First-principles data

With DFT-r2SCAN, we obtain for CdZnSn2As4 (I-4) a lattice constant a of 5.991 Å and a lattice constant c of 11.93 Å.
Calculations on Ba2RhH5 (I4mm) with DFT-HSE06 yield a lattice constant a of 5.625 Å, a lattice constant c of 8.157 Å, a density of 4.923 g/cm³, a mean distance to the nearest neighbour of 1.983 Å and a mean distance from Ba to its 10 nearest neighbours of 2.856 Å.
Calculations on a substitutional Al impurity at the Ir site in Ca4IrO6 (R-3c) (substituted fraction x = 1/4) with DFT-r2SCAN yield a lattice constant a of 9.292 Å, a lattice constant c of 11.12 Å, a mean distance from the doped site to its 6 nearest neighbours of 1.952 Å and a change in volume per atom of -0.824 %.
Calculations on a substitutional Pd impurity at the Nb site in fergusonite LaNbO4 (substituted fraction x = 1/4) with DFT-r2SCAN yield a lattice constant a of 7.191 Å, a lattice constant b of 11.40 Å, a lattice constant c of 5.134 Å, a mean distance from the doped site to its 4 nearest neighbours of 1.940 Å and a change in volume per atom of -1.787 %.
Calculations on Cu3Au-type Ni3Sn with DFT-r2SCAN yield a lattice constant a of 3.692 Å. Measurements on Ni3Sn (Pm-3m) find a = 3.735 Å (diffraction).
Calculations on a substitutional Ga impurity at the Ge site (site 1 of 7) in Sn5Ge7 (P3m1) (substituted fraction x = 1/21) with DFT-r2SCAN yield a lattice constant a of 4.252 Å, a lattice constant c of 21.32 Å, a mean distance from the doped site to its 4 nearest neighbours of 2.536 Å and a change in volume per atom of -0.107 %.
Calculations on a substitutional vanadium impurity at the Nb site in NbSn5 (Pmma) (substituted fraction x = 1/4) with DFT-r2SCAN yield a lattice constant a of 9.784 Å, a lattice constant b of 4.108 Å, a lattice constant c of 7.352 Å, a mean distance from the doped site to its 9 nearest neighbours of 2.868 Å and a change in volume per atom of -0.927 %.
Calculations on Ga4Al3P3Sb4 (R3m) with DFT-r2SCAN yield a lattice constant a of 4.146 Å and a lattice constant c of 71.23 Å.
With DFT-r2SCAN, we obtain for Ba3FeNb2O9 (P-3m1) a lattice constant a of 5.791 Å and a lattice constant c of 7.068 Å.
Calculations on a substitutional Zn impurity at the Al site (site 3 of 3) in In4GaAl3P8 (Pm) (substituted fraction x = 1/6) with DFT-r2SCAN yield a lattice constant a of 6.924 Å, a lattice constant b of 4.016 Å, a lattice constant c of 13.41 Å, a mean distance from the doped site to its 4 nearest neighbours of 2.406 Å and a change in volume per atom of -0.399 %.
With DFT-r2SCAN, we obtain for a substitutional S impurity at the F site (2-fold site) in PdAgF4 (C2/c) (substituted fraction x = 1/16) a lattice constant a of 7.236 Å, a lattice constant b of 10.84 Å, a lattice constant c of 5.693 Å, a mean distance from the doped site to its 2 nearest neighbours of 2.248 Å and a change in volume per atom of 1.757 %.
Calculations on a substitutional Rh impurity at the Sr site in cubic SrTiO3 (substituted fraction x = 1/8) with DFT-HSE06 (remark: doubtful: the cell's symmetry or starting geometry may have kept it from a lower structure) yield a lattice constant a of 3.886 Å, a mean distance from the doped site to its 12 nearest neighbours of 2.736 Å and a change in volume per atom of -0.686 %.
With DFT-r2SCAN, we obtain for Al2S3 (I41md) a lattice constant a of 6.742 Å and a lattice constant c of 10.58 Å.
Calculations on Y substituting for Sc in BaScTe3 (P-1) (1 in 6) with DFT-PBEsol yield a lattice constant a of 6.016 Å, a lattice constant b of 7.931 Å, a lattice constant c of 8.400 Å, a mean distance from the doped site to its 6 nearest neighbours of 3.034 Å and a change in volume per atom of 1.438 %.
Calculations on Rh3GeBi2 (Cmc21) with DFT-r2SCAN yield a lattice constant a of 11.70 Å, a lattice constant b of 6.771 Å, a lattice constant c of 5.757 Å, a density of 11.64 g/cm³, a mean distance to the nearest neighbour of 2.551 Å and a shortest distance between two atoms of 2.450 Å.
Calculations on a substitutional Hg impurity at the Ga site (site 7 of 7) in Ga7P4As3 (Cm) (substituted fraction x = 1/14) with DFT-r2SCAN yield a lattice constant a of 17.26 Å, a lattice constant b of 3.909 Å, a lattice constant c of 9.669 Å, a mean distance from the doped site to its 4 nearest neighbours of 2.534 Å and a change in volume per atom of 1.391 %.